{"formula": "312 MAX phase Ti3GeC2", "xc": "HSEsol", "average volume per atom [Å³/atom]": 11.8}
{"formula": "rutile SnO2", "xc": "optB86b-vdW", "average volume per atom [Å³/atom]": 12.3, "experiment": "volume = 11.92 Å³/atom (diffraction)"}
{"formula": "Cs2HgSn3Se8", "sg": "P212121, No. 19", "xc": "DFT-PBEsol", "average volume per atom [Å³/atom]": 32.9, "experiment": "volume = 33.20 Å³/atom (293 K, diffraction)"}
{"formula": "CsPbI2Br", "sg": "Pnma, No. 62", "xc": "r2SCAN+rVV10", "average volume per atom [Å³/atom]": 44.4, "experiment": "CsPbI2Br (P21/m): volume = 48.16 Å³/atom (295 K, diffraction)"}
{"formula": "inverse Heusler Fe2CoSi", "sg": "F-43m, No. 216", "xc": "DFT (LDA)", "average volume per atom [Å³/atom]": 10.3}
{"formula": "PdSe", "sg": "P42/mbc, No. 135", "xc": "DFT-PBE", "average volume per atom [Å³/atom]": 20.5, "experiment": "volume = 19.50 Å³/atom (153 K, diffraction)"}
{"formula": "normal spinel MgAl2O4", "xc": "MS2", "average volume per atom [Å³/atom]": 9.4, "experiment": "volume = 9.42 Å³/atom (diffraction)"}
{"formula": "Mn3O4", "sg": "I41/amd, No. 141", "xc": "vdW-DF2", "average volume per atom [Å³/atom]": 11.9, "experiment": "volume = 11.21 Å³/atom (diffraction)"}
{"formula": "zircon TbVO4", "xc": "BLYP", "average volume per atom [Å³/atom]": 14.2, "experiment": "volume = 13.44 Å³/atom (diffraction)"}
{"formula": "rock-salt ScN", "sg": "Fm-3m", "xc": "r2SCAN+D4", "average volume per atom [Å³/atom]": 11.3, "experiment": "volume = 11.39 Å³/atom (diffraction)"}
{"formula": "KH3Se2O6", "sg": "Pbcn, No. 60", "xc": "optB86b-vdW", "average volume per atom [Å³/atom]": 12.9}
{"formula": "RhAs3", "sg": "Im-3, No. 204", "xc": "DFT (LDA)", "average volume per atom [Å³/atom]": 18.5, "experiment": "volume = 18.86 Å³/atom (diffraction)"}
{"formula": "CsBa2SnS4Cl", "sg": "P21/c, No. 14", "xc": "AM05", "average volume per atom [Å³/atom]": 31.0, "experiment": "volume = 30.44 Å³/atom (153 K, diffraction)"}
{"formula": "B1 RbH", "xc": "r2SCAN0", "average volume per atom [Å³/atom]": 26.9, "experiment": "volume = 27.50 Å³/atom (diffraction)"}
{"formula": "TbB4", "sg": "P4/mbm, No. 127", "xc": "r2SCAN+D4", "average volume per atom [Å³/atom]": 10.1, "experiment": "volume = 10.25 Å³/atom (diffraction)"}
{"formula": "HgCdSBr", "sg": "Cmmm, No. 65", "xc": "DFT-PBEsol", "average volume per atom [Å³/atom]": 26.6}
{"formula": "xenotime YPO4", "sg": "I41/amd", "xc": "MS2", "average volume per atom [Å³/atom]": 11.9, "experiment": "volume = 11.94 Å³/atom (diffraction)"}
{"formula": "ulexite (NaCaB5O6(OH)6·5H2O)", "xc": "HSE06+D3", "average volume per atom [Å³/atom]": 8.2, "experiment": "volume = 8.61 Å³/atom (diffraction)"}
{"formula": "Cs2AgVS4", "sg": "Fddd, No. 70", "xc": "MS2", "average volume per atom [Å³/atom]": 31.6, "experiment": "volume = 30.87 Å³/atom (diffraction)"}
{"formula": "marcasite-type RuP2", "sg": "Pnnm, No. 58", "xc": "r2SCAN+rVV10", "average volume per atom [Å³/atom]": 14.5, "experiment": "volume = 14.42 Å³/atom (diffraction)"}
{"formula": "B2 HfRu", "sg": "Pm-3m, No. 221", "xc": "r2SCAN-L", "average volume per atom [Å³/atom]": 17.0, "experiment": "volume = 16.77 Å³/atom (diffraction)"}
{"formula": "bertrandite (Be4Si2O7(OH)2)", "xc": "r2SCAN+rVV10", "average volume per atom [Å³/atom]": 8.8, "experiment": "volume = 8.94 Å³/atom (diffraction)"}
{"formula": "Cr2N", "sg": "P-31m, No. 162", "xc": "r2SCAN+D4", "average volume per atom [Å³/atom]": 10.2, "experiment": "volume = 9.97 Å³/atom (diffraction)"}
{"formula": "zircon-type YbPO4", "xc": "r2SCAN+rVV10", "average volume per atom [Å³/atom]": 11.5, "experiment": "volume = 11.52 Å³/atom (diffraction)"}